r2SCAN meta-GGA gives Sc6Rh5Ir [Cmmm, orthorhombic] a volume of 16.6 Å³ per atom.
r2SCAN meta-GGA predicts that Ba2LaPaO6 [P21/c, monoclinic] has a volume of 17.9 Å³ per atom.
r²SCAN+rVV10 gives ZrBrCl2 [Amm2, orthorhombic] a volume of 28.1 Å³ per atom.
r2SCAN meta-GGA gives TiPd5Au2 [I4/mmm, tetragonal] a volume of 15.5 Å³ per atom.
r²SCAN+rVV10 predicts that C12H28N2O4Pd [P-1, triclinic] has a volume of 8.5 Å³ per atom. Measurements on it find a volume of 9.41 Å³/atom (293 K, diffraction).
r²SCAN+rVV10 gives CsAlS3 [Cc, monoclinic] a volume of 28.6 Å³ per atom.
r²SCAN+rVV10 gives C13H9N5O2 [P-1] a volume of 9.5 Å³ per atom.
r2SCAN meta-GGA gives Cu4ZnSi [Cmcm, orthorhombic] a volume of 12.8 Å³ per atom.
r2SCAN meta-GGA gives Y4N3S [R-3m] a volume of 16.2 Å³ per atom.
r2SCAN meta-GGA predicts that MgAgAl [Imma, orthorhombic] has a volume of 18.1 Å³ per atom.
r2SCAN meta-GGA predicts that Tb2Rh3Ge5 [Ibam] has a volume of 17.7 Å³ per atom.
r2SCAN meta-GGA gives Zr4RhBi2 [I4/mcm] a volume of 23.9 Å³ per atom.
r2SCAN meta-GGA predicts that Ce2AcCuN4 [Cmcm, orthorhombic] has a volume of 15.5 Å³ per atom.
r²SCAN+rVV10 predicts that SnGe2Te3 [Immm, orthorhombic] has a volume of 28.1 Å³ per atom.
r2SCAN meta-GGA predicts that Zr6CoCu [I4/mmm] has a volume of 20.0 Å³ per atom.
r2SCAN meta-GGA predicts that CoIrZnGa [F-43m, cubic] has a volume of 13.0 Å³ per atom.
r2SCAN meta-GGA gives Li2TlNpO6 [R3, rhombohedral] a volume of 12.1 Å³ per atom.
r2SCAN meta-GGA predicts that Cr6CN3 [R3, rhombohedral] has a volume of 9.7 Å³ per atom.
r²SCAN+rVV10 gives FrHg5Cl11 [C2/m, monoclinic] a volume of 28.1 Å³ per atom.
r²SCAN+rVV10 gives TlAgCeBr6 [P-31c, trigonal] a volume of 34.7 Å³ per atom.
r²SCAN+U gives FeNb2O6 [P42/mnm] a volume of 11.6 Å³ per atom. Experimentally, FeNb2O6 (Pbcn) has a volume of 11.47 Å³/atom (diffraction).
r²SCAN+rVV10 predicts that Ra2ZnAs2 [Ibam] has a volume of 32.4 Å³ per atom.
r2SCAN meta-GGA gives Cs4AmO5 [I4] a volume of 23.8 Å³ per atom.
r2SCAN meta-GGA gives LiPm2OsO6 [P21/c, monoclinic] a volume of 12.0 Å³ per atom.